First-principles data

2H-MoTe2 in P63/mmc, +3.6% shear strain between [11-20] and [0001] by DFT-HSE06 → calculated band gap 1.19 eV; vs expt.: unstrained MoTe2 (2H, P63/mmc): band gap = 1.0 eV
SnTiBa2O6 in Fm-3m, cubic by GW (G0W0@r²SCAN) → calculated band gap 4.89 eV
C2H6Zn in P21/c, at 1.5 GPa by HSE06+D3 → calculated band gap 5.41 eV
Sn2Pb3SeTe4 in I4mm, tetragonal, under uniaxial strain of +1.2% in the [100] direction by DFT (LDA) → calculated band gap 0.00 eV
Ba4PoTe3 in Pm-3m, cubic, +2.4% biaxial strain parallel to (001) by B3LYP → calculated band gap 2.71 eV
Pb7Se2Te5 in C2/m, monoclinic by DFT-PBEsol → calculated band gap 0.51 eV
ZrNa2K2S3Se in Cm, monoclinic by HSE12 (remark: doubtful: the cells may differ in a second way, such as a distortion that only some of them made, so their differences needn't come from the stated change) → calculated band gap 4.20 eV
PbClI in Pnma, orthorhombic by DFT-HSE06 → calculated band gap 3.57 eV